Calculated properties

## ordered Ga1.5Al0.5O3 (space group P-1)
HSE06 results
calculated smallest valence-to-conduction band separation at the same k-point: 4.66 eV
density ρ: 5.42 g cm⁻³
formation energy ΔEcp relative to the most competing phases: 2 meV atom⁻¹
experimental value: Ga1.5Al0.5O3 (alloy, monoclinic beta, C2/m): band gap = 5.15 eV (film, XPS energy loss onset)

## ScYO3 (space group Pnma)
PBE0 results
calculated smallest valence-to-conduction band separation at the same k-point: 7.13 eV
calculated band gap including spin-orbit coupling: 7.13 eV
density ρ: 4.95 g cm⁻³
formation energy ΔEcp relative to the most competing phases: 28 meV atom⁻¹
experimental value: density = 4.931 g/cm³ (perovskite, from unit-cell volume); ScYO3 (phase not stated): band gap = 5.8 eV (film, co-sputtered on Ge)

## AuLuO2 (space group P6_3/mmc)
HSE06 results
calculated smallest valence-to-conduction band separation at the same k-point: 3.55 eV

## rock-salt CaO
HSE06 results
calculated smallest valence-to-conduction band separation at the same k-point: 5.73 eV
experimental value: smallest direct gap = 6.88 eV (NaCl type, single crystal, 2 K, direct gap at X point)

## Si2Se (space group Cmcm)
HSE06+D3 results
calculated smallest valence-to-conduction band separation at the same k-point: 0.41 eV
density ρ: 3.41 g cm⁻³
formation energy ΔEcp relative to the most competing phases: 53 meV atom⁻¹

## Cu2Al2Se3S (space group C2)
HSE06 results
calculated smallest valence-to-conduction band separation at the same k-point: 2.51 eV
calculated band gap including spin-orbit coupling: 2.48 eV

## K2TeS3 (space group P21/c)
HSE06 results
calculated smallest valence-to-conduction band separation at the same k-point: 3.36 eV
calculated band gap including spin-orbit coupling: 3.28 eV

## Nd4SrSi3O13 (space group P6_3)
HSE06 results
remark: 4f levels left out
calculated smallest valence-to-conduction band separation at the same k-point: 6.39 eV
calculated band gap including spin-orbit coupling: 6.36 eV

## HfCuTlSe3 (space group Cmcm)
HSE06 results
calculated smallest valence-to-conduction band separation at the same k-point: 1.30 eV
calculated band gap including spin-orbit coupling: 1.21 eV
density ρ: 7.83 g cm⁻³
formation energy ΔEcp relative to the most competing phases: -11 meV atom⁻¹

## InAg2BSe4 (space group I-4)
HSE06 results
calculated smallest valence-to-conduction band separation at the same k-point: 1.65 eV
density ρ: 5.80 g cm⁻³
formation energy ΔEcp relative to the most competing phases: 30 meV atom⁻¹

## HfMgO3 (space group R3c)
HSE06 results
calculated smallest valence-to-conduction band separation at the same k-point: 6.98 eV

## wadsleyite (Mg2SiO4)
HSE06 results
calculated smallest valence-to-conduction band separation at the same k-point: 6.64 eV
experimental value: Mg2SiO4 (forsterite, Pnma): optical gap = 7.5 eV (single crystal, onset of absorption, possibly excitonic, band gap may be higher, optical transmission)

## Ga2Se5 (space group C2/c)
r2SCAN results
calculated smallest valence-to-conduction band separation at the same k-point: 1.69 eV
calculated band gap including spin-orbit coupling: 1.68 eV

## cryolite-type YK3F6 (space group P2_1/c)
r2SCAN0 results
calculated smallest valence-to-conduction band separation at the same k-point: 10.08 eV
density ρ: 2.90 g cm⁻³
formation energy ΔEcp relative to the most competing phases: 22 meV atom⁻¹

## Ag2O3 (space group Fdd2)
HSE06 results
calculated smallest valence-to-conduction band separation at the same k-point: 2.12 eV
calculated band gap including spin-orbit coupling: 1.91 eV
density ρ: 6.90 g cm⁻³
formation energy ΔEcp relative to the most competing phases: 318 meV atom⁻¹
experimental value: density = 7.084 g/cm³

## SrTi(AsO4)2 (space group C2/m)
r2SCAN results
calculated smallest valence-to-conduction band separation at the same k-point: 2.84 eV

## 2H-NbLiS2 (space group P6_3/mmc)
HSE06 results
calculated smallest valence-to-conduction band separation at the same k-point: 2.02 eV
calculated band gap including spin-orbit coupling: 1.13 eV
density ρ: 4.38 g cm⁻³
formation energy ΔEcp relative to the most competing phases: -70 meV atom⁻¹

## Sn4CaTe5 (space group R-3m)
HSE06 results
calculated smallest valence-to-conduction band separation at the same k-point: 0.57 eV
calculated band gap including spin-orbit coupling: 0.34 eV

## CrAgRb2Cl6 (space group Fm-3m)
HSE06 results
calculated smallest valence-to-conduction band separation at the same k-point: 3.02 eV

## KAg2SbSe4 (space group Ama2)
HSE06 results
calculated smallest valence-to-conduction band separation at the same k-point: 0.57 eV

## Be2ZnBaO4 (space group P-62c)
HSE06 results
calculated smallest valence-to-conduction band separation at the same k-point: 4.38 eV

## GaCdSbS (space group Pmn2_1)
r2SCAN results
calculated smallest valence-to-conduction band separation at the same k-point: 0.64 eV

## Zr3Ba4O10 (space group I4/mmm)
HSE06 results
calculated smallest valence-to-conduction band separation at the same k-point: 4.90 eV

## Sc4In2O9 (space group P-3c1)
HSE06 results
calculated smallest valence-to-conduction band separation at the same k-point: 5.47 eV